Simulation summary

When Au4Al (P213) is measured, the volume is 16.59 Å³/atom (diffraction). a learned potential, at 300 K with vibrations, on a structure that the potential relaxed and DFT didn't predicts that Au₄Al in P2₁3 has a volume at 300 K with vibrations by a learned potential of 16.55 Å³ per atom.
a learned potential, at 300 K with vibrations, on a structure that the potential relaxed and DFT didn't predicts that Tl2Ba2O3 in I213 has a volume at 300 K with vibrations by a learned potential of 20.73 Å³ per atom.
a learned potential, at 300 K with vibrations, on a structure that the potential relaxed and DFT didn't gives SmZn₂Ge₂ in I4/mmm a volume at 300 K with vibrations by a learned potential of 19.17 Å³ per atom.
a learned potential, at 300 K with vibrations, on a structure that the potential relaxed and DFT didn't predicts that BaCu₄Sb₁₂ in Im3̄ has a volume at 300 K with vibrations by a learned potential of 25.07 Å³ per atom.
a learned potential, at 300 K with vibrations, on a structure that the potential relaxed and DFT didn't gives NiF₃ (nickel trifluoride) in R3̄ a volume at 300 K with vibrations by a learned potential of 10.72 Å³ per atom.
a learned potential, at 300 K with vibrations, on a structure that the potential relaxed and DFT didn't gives LiNiGa2 in Fm-3m a volume at 300 K with vibrations by a learned potential of 12.85 Å³ per atom.
Experimentally, CoAs (Pnma) has a volume of 13.52 Å³/atom (diffraction). a learned potential, at 300 K with vibrations, on a structure that the potential relaxed and DFT didn't gives CoAs (cobalt arsenide) in Pnma a volume at 300 K with vibrations by a learned potential of 13.29 Å³ per atom.
a learned potential, at 300 K with vibrations, on a structure that the potential relaxed and DFT didn't predicts that SrPd₅P₃ in Cmcm has a volume at 300 K with vibrations by a learned potential of 16.78 Å³ per atom.
a learned potential, at 300 K with vibrations, on a structure that the potential relaxed and DFT didn't gives Ce4Rh3 in I-43d a volume at 300 K with vibrations by a learned potential of 24.34 Å³ per atom.
a learned potential, at 300 K with vibrations, on a structure that the potential relaxed and DFT didn't predicts that Li₉Zn₂P₂F₇ in P4/nmm has a volume at 300 K with vibrations by a learned potential of 10.74 Å³ per atom.
a learned potential, at 300 K with vibrations, on a structure that the potential relaxed and DFT didn't gives Zr₃IrTe₃ in P6₃/m a volume at 300 K with vibrations by a learned potential of 28.81 Å³ per atom.
a learned potential, at 300 K with vibrations, on a structure that the potential relaxed and DFT didn't gives LiPd₂Ga₃ in P3̄m1 a volume at 300 K with vibrations by a learned potential of 14.47 Å³ per atom.